## SrMnBiH (P4/nmm)
HSE06 hybrid DFT results
calculated E_g^dir: 1.35 eV
density ρ: 6.33 g/cm^3
energy relative to the most stable decomposition products: -119 meV atom⁻¹

## B1 Ca1 Ni3 (No. 221)
r2SCAN meta-GGA results
ΔE_f: -0.18 eV per atom

## B2 H1 Mn2 (No. 141)
r2SCAN meta-GGA results
K_0: 203 GPa

## 1:2 ordered perovskite Ba3MgNb2O9
r2SCAN meta-GGA results
density ρ: 6.18 g/cm^3
energy relative to the most stable decomposition products: -58 meV atom⁻¹
cohesive energy: 6.30 eV per atom
experimental value: density = 6.211 g/cm³ (perovskite, theoretical density from lattice constants)

## Al2 Ga1 I5 S1 (No. 2)
r2SCAN meta-GGA results
ΔE_f: -0.74 eV per atom

## Y2Mg2Ru (I4/mmm)
r2SCAN meta-GGA results
volume: 23.7 Å^3/atom

## LaCoN (P42/mmc)
r2SCAN meta-GGA results
ΔE_f: -0.85 eV per atom

## Cu1 Pr1 Ra1 S3 (No. 62)
r2SCAN+rVV10 results
ΔE_f: -1.85 eV per atom

## VBO4 (P2/c)
r2SCAN meta-GGA results
ΔE_f: -2.50 eV per atom

## L12 Mg3In (No. 221), (221) surface
r2SCAN meta-GGA results
E_vac − E_F: 3.79 eV

## PaGeSb (P4/nmm)
DFT (PBEsol) results
calculated E_g: 0.00 eV

## Cu2 O7 Sr4 (No. 14)
r2SCAN+U results
density ρ: 5.43 g/cm^3
energy relative to the most stable decomposition products: -1 meV atom⁻¹

## ThOTe (P4/nmm)
r2SCAN+rVV10 results
volume: 21.7 Å^3/atom
experimental value: volume = 21.27 Å³/atom (100 K, diffraction)

## high-pressure orthorhombic WO2
r2SCAN+U results
net spin moment: 0.00 μB/atom

## Co25 Ta4 (No. 217)
r2SCAN meta-GGA results
net spin moment: 1.38 μB/atom

## KNbSe2 (P21/m)
r2SCAN+rVV10 results
volume: 23.0 Å^3/atom
experimental value: KNbSe2 (P63/mmc): volume = 22.34 Å³/atom (diffraction)

## Sc8MoB12O3 (P-3m1), (01-18) surface
r2SCAN meta-GGA results
E_vac − E_F: 3.40 eV

## Li5SrMgBi2Sb (R3m)
AMSET without the carriers' screening of phonons (r2SCAN's bands fitted to HSE06's, with spin-orbit coupling) results
relative contribution of polar optical phonons to electron scattering in the pure crystal at 600 K: 89 %
ratio of the maximum n-type power factor along the best axis to the worst-axis power factor at the same carrier concentration (AMSET, 600 K): 22.6
maximum n-type power factor along the best axis at 600 K (AMSET): 35.6 μW/(cm K²)
electron conductivity σ_n at 600 K (10¹⁹ electrons/cm³, AMSET): 44 S/cm
electron mobility at n = 10¹⁹ cm⁻³ and 600 K (AMSET): 24 cm2/V·s

## O3 V1 Zr1 (No. 161)
r2SCAN+U results
volume: 11.8 Å^3/atom

## Pd4Cu3H3 (I4mm), spin-orbit: if heavy
anisotropic Eliashberg theory in r2SCAN results
r2SCAN superconducting critical temperature from the anisotropic Eliashberg equations with any spin–orbit coupling (SOC) correction applied: 3.0 K

## half-Heusler MnNiSb
r2SCAN meta-GGA results
volume: 17.0 Å^3/atom
experimental value: volume = 17.35 Å³/atom (diffraction)

## TiBeSi (Imma)
r2SCAN meta-GGA results
density ρ: 3.92 g/cm^3
energy relative to the most stable decomposition products: 69 meV atom⁻¹
cohesive energy: 4.90 eV per atom
density of states at the Fermi energy: 0.25 per eV per atom

## Ga2 P1 Se1 (No. 164), wavelength: 430, thickness: 400, diameter: 20, bias: 0.8, gap: HSE06, bands: semilocal
AMSET (on r2SCAN's bands) results
electron mobility (μ_e) in the PD: 940.7 cm2/V·s
hole drift mobility in the photodiode: 220.0 cm2/V·s

## Al1 Ga4 K1 P6 Sn1 (No. 156)
HSE06 hybrid DFT results
calculated E_g: 0.91 eV

## Sb2 Se1 (No. 164)
rev-vdW-DF2 results
net spin moment: 0.00 μB/atom

## TiSe2S (P21/m)
vdW-DF-cx results
density ρ: 4.97 g/cm^3
energy relative to the most stable decomposition products: 23 meV atom⁻¹

## As2 Cl1 Cs2 Zn2 (No. 139)
r2SCAN meta-GGA results
density ρ: 4.88 g/cm^3
energy relative to the most stable decomposition products: 16 meV atom⁻¹
cohesive energy: 2.57 eV per atom
density of states at the Fermi energy: 0.17 per eV per atom

## Al1 Ni2 O4 (No. 227)
r2SCAN meta-GGA results
remark: the magnetic order is undecided
net spin moment: 0.43 μB/atom

## Al2 As4 Mg1 Sn1 (No. 82)
r2SCAN+rVV10 results
K_0: 66 GPa

## Ge3 Y1 (No. 63), (111) surface
DFT-LDA results
E_vac − E_F: 3.91 eV

## hexagonal VB2, (11-22) surface
r2SCAN meta-GGA results
E_vac − E_F: 4.69 eV
experimental value: VB2 (P6/mmm): work function = 3.95 eV (thermionic constant term, thermionic emission)

## Ce1 O16 Zr7 (No. 115)
r2SCAN meta-GGA results
volume: 14.8 Å^3/atom